Within DFT-PBEsol, tetragonal NiAl2 in I4/mmm is found to have an a of 3.124 Å and a length of lattice vector c of 8.070 Å.
V substituting for Mo in WMoSe4 in P-6m2 (under -1.6% of biaxial strain in the (0001) plane, 1 in 4) was studied in PBE+D3(BJ), where its a equals 3.227 Å, its length of lattice vector c equals 12.71 Å, its average nearest-neighbor distance at the 6-coordinate dopant site equals 2.469 Å and its change in cell volume per atom equals -0.888 %.
Within DFT-r2SCAN, B substituting for C (site 3 of 3) in Hf4TiC5 in R-3m (5% B) is found to have an a of 3.252 Å, a length of lattice vector c of 39.64 Å, an average nearest-neighbor distance at the 6-coordinate dopant site of 2.313 Å and a change in cell volume per atom of 0.518 %.
Within DFT (LDA), La2Si3O9 in P63/m is found to have an a of 6.662 Å and a length of lattice vector c of 10.03 Å.
Within DFT-PBE, a substitutional carbon impurity at the phosphorus site (CP) in rhombohedral InGaPAs in R3m (1 in 7) is found to have an a of 4.089 Å, a length of lattice vector c of 20.13 Å, an average nearest-neighbor distance at the 4-coordinate dopant site of 2.167 Å and a change in cell volume per atom of -3.223 %.
Within DFT-PBEsol, orthorhombic CoNiB2 in Amm2 is found to have an a of 2.977 Å, a b lattice parameter of 2.869 Å and a length of lattice vector c of 7.217 Å.
Within DFT-PBE, tetragonal ScAlN2 in P4/mmm is found to have an a of 3.059 Å, a length of lattice vector c of 4.344 Å, a ρ of 4.082 g/cm3, an average distance from each atom to its closest neighbor of 2.163 Å and a min. internuclear distance of 2.163 Å.
Within DFT-r2SCAN, H substituting for O in CsOs2O6 in I41/amd (1 in 24) is found to have an a of 7.167 Å, a length of lattice vector c of 10.14 Å, an average nearest-neighbor distance at the 2-coordinate dopant site of 1.881 Å and a change in cell volume per atom of -0.383 %.
A substitutional carbon impurity at the nitrogen site (CN) (site 2 of 4) in triclinic Ge2TiSiN4O2 in P1 (25% C) was studied in DFT-PBEsol, where its a equals 5.288 Å, its b lattice parameter equals 5.535 Å, its length of lattice vector c equals 5.526 Å, its average nearest-neighbor distance at the 3-coordinate dopant site equals 1.913 Å and its change in cell volume per atom equals 3.190 %.
Cs2Tl2BrCl5 in I4mm was studied in DFT-PBEsol, where its a equals 7.815 Å, its length of lattice vector c equals 11.31 Å, its ρ equals 4.478 g/cm3, its average distance from each atom to its closest neighbor equals 2.873 Å and its average distance between Cs and its 12 nearest neighbours equals 3.949 Å.
NbSiC2 in P3m1 was studied in DFT (LDA), where its a equals 3.180 Å and its length of lattice vector c equals 10.90 Å.
Within PBE+D3(BJ), trigonal W4S7Te in P3m1 is found to have an a of 3.193 Å and a length of lattice vector c of 24.67 Å.
A substitutional arsenic impurity at the phosphorus site (AsP) (site 2 of 3) in monoclinic In2Al2P3Sb in Pm (1 in 12) was studied in DFT-PBEsol, where its a equals 5.861 Å, its b lattice parameter equals 4.141 Å, its length of lattice vector c equals 8.247 Å, its average nearest-neighbor distance at the 4-coordinate dopant site equals 2.535 Å and its change in cell volume per atom equals 0.739 %.
rhombohedral InGaAs2 in R3m was studied in DFT-PBE, where its a equals 4.221 Å, its length of lattice vector c equals 41.46 Å, its ρ equals 5.207 g/cm3, its average distance from each atom to its closest neighbor equals 2.550 Å and its min. internuclear distance equals 2.485 Å.
A substitutional boron impurity at the carbon site (BC) (next to 6 Ta) in trigonal Ta2TiC3 in P-3m1 (1 in 12) was studied in DFT-PBEsol, where its a equals 3.118 Å, its length of lattice vector c equals 7.619 Å, its average nearest-neighbor distance at the 6-coordinate dopant site equals 2.238 Å and its change in cell volume per atom equals 0.708 %.
Within DFT-r2SCAN, P substituting for O in Hf6O in P-31c (1 in 6) is found to have an a of 5.572 Å, a length of lattice vector c of 10.33 Å, an average nearest-neighbor distance at the 6-coordinate dopant site of 2.461 Å and a change in cell volume per atom of 2.155 %.
Within DFT-PBEsol, rhombohedral Cd4S2SeTe in R3m is found to have an a of 4.268 Å and a length of lattice vector c of 41.99 Å.
A substitutional iridium impurity at the ruthenium site (IrRu) in rhombohedral LiRuF6 in R-3 (1 in 4) was studied in DFT-PBE (remark: doubtful), where its a equals 5.274 Å, its length of lattice vector c equals 13.69 Å and its change in cell volume per atom equals -0.651 %.
Fe3Ni20B6 in Fm-3m was studied in DFT-PBE, where its a equals 10.47 Å. In the lab, it shows a = 10.501 Å (Cr23C6 type).
Within DFT-PBEsol, a substitutional silicon impurity at the aluminum site (SiAl) in tetragonal MgAl2 in I41/amd (under +1.5% of biaxial strain in the (001) plane, 1 in 16) is found to have an a of 5.476 Å, a length of lattice vector c of 7.468 Å, an average nearest-neighbor distance at the 6-coordinate dopant site of 2.658 Å and a change in cell volume per atom of -0.480 %.
Ni substituting for Li in LiInO2 in I41/amd (under +1.2% of biaxial strain in the (001) plane, 25% Ni) was studied in DFT-PBEsol, where its a equals 4.391 Å, its length of lattice vector c equals 9.368 Å, its average nearest-neighbor distance at the 6-coordinate dopant site equals 2.284 Å and its change in cell volume per atom equals 3.460 %.
Within DFT-PBEsol, NaCl-type hafnium monocarbide is found to have an a of 4.609 Å, a ρ of 12.92 g/cm3, an average distance from each atom to its closest neighbor of 2.305 Å and a min. internuclear distance of 2.305 Å. As measured, HfC (Fm-3m) has a = 4.638 Å (fcc) and a density of 12.76 g/cm³ (cubic, theoretical density).
Within DFT-PBEsol, hexagonal Ni2AgIn in P-6m2 is found to have an a of 5.004 Å, a length of lattice vector c of 8.753 Å, a ρ of 8.925 g/cm3, an average distance from each atom to its closest neighbor of 2.556 Å and an average distance between Ag and its 13 nearest neighbours of 2.910 Å.
orthorhombic TiVO4 in Cmmm was studied in DFT-PBE, where its a equals 6.528 Å, its b lattice parameter equals 6.587 Å, its length of lattice vector c equals 2.911 Å, its ρ equals 4.319 g/cm3, its average distance from each atom to its closest neighbor equals 1.940 Å and its min. internuclear distance equals 1.933 Å.
Within DFT-PBEsol, a substitutional sulfur impurity at the nitrogen site (SN) (site 4 of 8) in monoclinic GeSi2N4 in Pm (12.5% S) is found to have an a of 8.180 Å, a b lattice parameter of 3.028 Å, a length of lattice vector c of 7.807 Å, an average nearest-neighbor distance at the 3-coordinate dopant site of 2.156 Å and a change in cell volume per atom of 10.09 %.
A substitutional tin impurity at the phosphorus site (SnP) (site 2 of 6) in monoclinic GaAl5P6 in Cm (1 in 18) was studied in DFT-PBE, where its a equals 14.59 Å, its b lattice parameter equals 3.904 Å, its length of lattice vector c equals 9.351 Å, its average nearest-neighbor distance at the 4-coordinate dopant site equals 2.611 Å and its change in cell volume per atom equals 2.177 %.
La4Y2O9 in P3m1 was studied in DFT-PBE, where its a equals 3.856 Å and its length of lattice vector c equals 18.26 Å.
Within DFT-PBE, a substitutional tin impurity at the indium site (SnIn) in triclinic AgZn2InSe4 in P1 (1 in 4) is found to have an a of 4.186 Å, a b lattice parameter of 7.243 Å, a length of lattice vector c of 7.361 Å, an average nearest-neighbor distance at the 4-coordinate dopant site of 2.723 Å and a change in cell volume per atom of 0.733 %.
Within DFT-PBEsol, thortveitite-type magnesium diarsenate is found to have an a of 6.518 Å, a b lattice parameter of 8.581 Å, a length of lattice vector c of 4.782 Å, a ρ of 3.953 g/cm3, an average distance from each atom to its closest neighbor of 1.756 Å and a lattice angle β of the conventional cell of 102.8 degrees. When Mg2As2O7 (C2/m) is measured, a = 6.567, b = 8.524, c = 4.739 Å (X-ray diffraction, on the paper's own axes) and the density is 4.004 g/cm³ (thortveitite type, X-ray density).
A sheet of bismuth(III) telluride (Bi2Te3) was studied in DFT-PBE, where its a equals 4.423 Å and its distance between the outermost atomic planes equals 7.573 Å.
tetragonal lithium hexafluoromanganate(IV) (Li2MnF6) in P42/mnm was studied in DFT-PBEsol, where its a equals 4.570 Å and its length of lattice vector c equals 8.780 Å.
Within DFT-PBE, orthorhombic Ni2GaAs in Pmn21 is found to have an a of 3.473 Å, a b lattice parameter of 5.445 Å, a length of lattice vector c of 5.845 Å, a ρ of 7.872 g/cm3, an average distance from each atom to its closest neighbor of 2.366 Å and a min. internuclear distance of 2.330 Å.